{"formula": "Ba2N2Br", "sg": "C2/c", "case": "-2.4% uniaxial strain along [100]", "xc": "PET-MAD-S 1.6 (machine-learned potential)", "remark": "without LO-TO splitting", "maximum zone-center phonon frequency (no LO-TO splitting) [cm^-1]": 1349}
{"formula": "PtS (platinous sulfide)", "sg": "P42/mmc, no. 131", "case": "(110) biaxial strain, ε∥ = -2.4%, ε⊥ = 0", "xc": "DFT (PBEsol)", "remark": "without LO-TO splitting", "maximum zone-center phonon frequency (no LO-TO splitting) [cm^-1]": 518}
{"formula": "BiSbSTeSe", "sg": "Cm, no. 8", "case": "(100) biaxial strain, ε∥ = +2%, ε⊥ = 0", "xc": "PET-OMat-S+D3(BJ) (machine-learned potential)", "remark": "without LO-TO splitting", "maximum zone-center phonon frequency (no LO-TO splitting) [cm^-1]": 223}
{"formula": "Fr4Au4Se3S", "sg": "Imm2, no. 44", "xc": "DFT (PBEsol)", "remark": "without LO-TO splitting", "maximum zone-center phonon frequency (no LO-TO splitting) [cm^-1]": 327}
{"formula": "Sr2MnSnO6", "sg": "I4/m", "case": "+2.4% biaxial strain in the (001) plane", "xc": "PET-OMat-S (machine-learned potential)", "remark": "without LO-TO splitting", "maximum zone-center phonon frequency (no LO-TO splitting) [cm^-1]": 679}
{"formula": "BeZn3S4", "sg": "P-4m2, no. 115", "xc": "r2SCAN+D4", "remark": "without LO-TO splitting", "maximum zone-center phonon frequency (no LO-TO splitting) [cm^-1]": 570}
{"formula": "HfSiO4", "sg": "P4/nbm", "xc": "DFT (PBEsol)", "remark": "without LO-TO splitting", "maximum zone-center phonon frequency (no LO-TO splitting) [cm^-1]": 896, "measured": "HfSiO4 (I41/amd): highest zone-centre phonon = 1022 cm⁻¹ (powder, Raman spectroscopy)"}
{"formula": "Ga3AsSb2", "sg": "P3m1, no. 156", "xc": "DFT (r2SCAN)", "remark": "without LO-TO splitting", "maximum zone-center phonon frequency (no LO-TO splitting) [cm^-1]": 251}
{"formula": "Mg2Pd2Al", "sg": "Immm, no. 71", "case": "uniaxially strained by +0.5% along [001]", "xc": "PET-OMAD-S (machine-learned potential)", "remark": "without LO-TO splitting", "maximum zone-center phonon frequency (no LO-TO splitting) [cm^-1]": 374}
{"formula": "CaSiN2 (calcium silicon nitride)", "sg": "I-42d, no. 122", "xc": "PET-MAD-S 1.6 (machine-learned potential)", "remark": "without LO-TO splitting", "maximum zone-center phonon frequency (no LO-TO splitting) [cm^-1]": 905}
{"formula": "Ca2HgSi", "sg": "Fm-3m, no. 225", "xc": "DFT (r2SCAN)", "remark": "without LO-TO splitting", "maximum zone-center phonon frequency (no LO-TO splitting) [cm^-1]": 186}
{"formula": "NbMo4Si", "sg": "Amm2, no. 38", "xc": "hybrid DFT (HSE06)", "remark": "without LO-TO splitting", "maximum zone-center phonon frequency (no LO-TO splitting) [cm^-1]": 320}
{"formula": "K2NaLuF6", "sg": "I4/m, no. 87", "xc": "DFT (r2SCAN)", "remark": "without LO-TO splitting", "maximum zone-center phonon frequency (no LO-TO splitting) [cm^-1]": 506}
{"formula": "rock-salt ZnS", "sg": "Fm-3m", "xc": "DFT (LDA)", "remark": "without LO-TO splitting", "maximum zone-center phonon frequency (no LO-TO splitting) [cm^-1]": 122, "measured": "ZnS (F-43m): highest zone-centre phonon = 277.5 cm⁻¹ (16 K, Raman scattering)"}
{"formula": "K2Te (dipotassium telluride)", "sg": "Cmcm, no. 63", "xc": "PET-OMat-S (machine-learned potential)", "remark": "without LO-TO splitting", "maximum zone-center phonon frequency (no LO-TO splitting) [cm^-1]": 137}
{"formula": "SrHfNiAs2", "sg": "I-4m2", "xc": "vdW-DF-cx", "remark": "without LO-TO splitting", "maximum zone-center phonon frequency (no LO-TO splitting) [cm^-1]": 243}
{"formula": "CsNaCdSe2", "sg": "I-4m2, no. 119", "xc": "DFT (LDA)", "remark": "without LO-TO splitting", "maximum zone-center phonon frequency (no LO-TO splitting) [cm^-1]": 250}
{"formula": "TaW3", "sg": "Immm", "case": "+1% biaxial strain in the (001) plane", "xc": "hybrid DFT (HSE06)", "remark": "without LO-TO splitting", "maximum zone-center phonon frequency (no LO-TO splitting) [cm^-1]": 216}
{"formula": "Hf3TaN", "sg": "Pm-3m, no. 221", "xc": "DFT (PBEsol)", "remark": "without LO-TO splitting", "maximum zone-center phonon frequency (no LO-TO splitting) [cm^-1]": 545}
{"formula": "Ga5P4Sb", "sg": "Cm", "xc": "DFT (PBEsol)", "remark": "without LO-TO splitting", "maximum zone-center phonon frequency (no LO-TO splitting) [cm^-1]": 372}
{"formula": "AuGaTe2", "sg": "I-42d, no. 122", "xc": "DFT (PBEsol)", "remark": "without LO-TO splitting", "maximum zone-center phonon frequency (no LO-TO splitting) [cm^-1]": 199}
{"formula": "MgCd4Se5", "sg": "R3m", "xc": "PET-MAD-S 1.6 (machine-learned potential)", "remark": "without LO-TO splitting", "maximum zone-center phonon frequency (no LO-TO splitting) [cm^-1]": 308}
{"formula": "MgPbSn2Te4", "sg": "P2/m", "case": "+4.5% biaxial strain in the (001) plane, other dimensions held", "xc": "DFT (r2SCAN)", "remark": "without LO-TO splitting", "maximum zone-center phonon frequency (no LO-TO splitting) [cm^-1]": 140}
{"formula": "TaRh2", "sg": "Cmmm", "case": "-0.8% biaxial strain in the (001) plane", "xc": "DFT (PBEsol)", "remark": "without LO-TO splitting", "maximum zone-center phonon frequency (no LO-TO splitting) [cm^-1]": 242}
{"formula": "AlTe", "sg": "R3m", "case": "at 2 GPa", "xc": "r2SCAN+D3(BJ)", "remark": "without LO-TO splitting", "maximum zone-center phonon frequency (no LO-TO splitting) [cm^-1]": 457}
{"formula": "La6Al2O", "sg": "Fm-3m, no. 225", "case": "under uniaxial strain of +1.5% in the [110] direction, other dimensions fixed", "xc": "DFT (PBEsol)", "remark": "without LO-TO splitting", "maximum zone-center phonon frequency (no LO-TO splitting) [cm^-1]": 280}
{"formula": "ordered K1.5Li1.5P", "sg": "R-3m, no. 166", "xc": "DFT (PBEsol)", "remark": "without LO-TO splitting", "maximum zone-center phonon frequency (no LO-TO splitting) [cm^-1]": 556}
{"formula": "MgCd2BeS4", "sg": "Pm, no. 6", "xc": "DFT (r2SCAN)", "remark": "without LO-TO splitting", "maximum zone-center phonon frequency (no LO-TO splitting) [cm^-1]": 523}
{"formula": "ordered Sn0.5Si0.5O2", "sg": "I-4, no. 82", "xc": "DFT (r2SCAN)", "remark": "without LO-TO splitting", "maximum zone-center phonon frequency (no LO-TO splitting) [cm^-1]": 970}
{"formula": "BaLaAgS3", "sg": "Cmcm, no. 63", "xc": "DFT (r2SCAN)", "remark": "without LO-TO splitting", "maximum zone-center phonon frequency (no LO-TO splitting) [cm^-1]": 267}
{"formula": "YCuMnGe2", "sg": "I-4m2", "xc": "DFT (PBEsol)", "remark": "without LO-TO splitting", "maximum zone-center phonon frequency (no LO-TO splitting) [cm^-1]": 270}
{"formula": "AcAgOS", "sg": "P4/nmm, no. 129", "xc": "CAM-B3LYP", "remark": "without LO-TO splitting", "maximum zone-center phonon frequency (no LO-TO splitting) [cm^-1]": 460}